Task: estimate the r2SCAN+U result for rhombohedral Cs₂U₃Ge₂O₁₃ (R-3m, No. 166).
Answer: computed band gap 1.76 eV

Task: estimate the DFT-r2SCAN result for tetragonal CsRbAg₂H₄ (I-4, No. 82).
Answer: r2SCAN electronic dielectric constant 4.83

Q: What does derived from a Pourbaix diagram (r2SCAN+U, with tabulated energies of ions and oxides) give for rhombohedral Ni₁₂Fe₁₁TiO₃₂ (R32, No. 155)?
A: The largest thermodynamic driving force for aqueous decomposition at pH 14 over the 0.6 to 1.5 V potential window, normalized per Ni atom is 0.24 eV.

Task: estimate the r2SCAN+rVV10 result for hexagonal Na₂AgSb (P6₃/mmc, No. 194).
Answer: ρ_calc 4.63 g/cm³, signed distance to the hull of all other phases (positive above) 22 meV atom⁻¹ and cohesive energy E_c 2.46 eV/atom

Q: What does DFT-r2SCAN give for Li3FeN2 (Ibam)?
A: The computed band gap is 1.74 eV.

Q: What does DFT-r2SCAN give for triclinic Ag₃Co₂F₁₀ (P-1, No. 2)?
A: The formation energy per atom is -1.74 eV/atom.

Task: estimate the r2SCAN+rVV10 result for B2 thallium(I) bromide.
Answer: magnetization M 0.00 Bohr magnetons per atom

Q: What does r2SCAN+rVV10 give for GdNbO4 (C2/c)?
A: The shear modulus μ is 64 GPa and the Young modulus is 168 GPa.

Q: What does DFT-r2SCAN give for Li3Y2AsP2 (R3m)?
A: The formation energy per atom is -1.33 eV/atom.

Task: estimate the DFT-r2SCAN result for hexagonal BaSrIn₂Ge₂ (P6₃/mmc, No. 194).
Answer: magnetization M 0.00 Bohr magnetons per atom

Q: What does DFT-r2SCAN give for tetragonal YTi₂Ga₄ (I4/mmm, No. 139)?
A: The volume is 17.7 Å3/atom.
When it is measured, the volume is 17.65 Å³/atom (diffraction).

Task: estimate the DFT-r2SCAN result for rhombohedral KCd₄P₃ (R-3m, No. 166).
Answer: bulk elastic modulus 44 GPa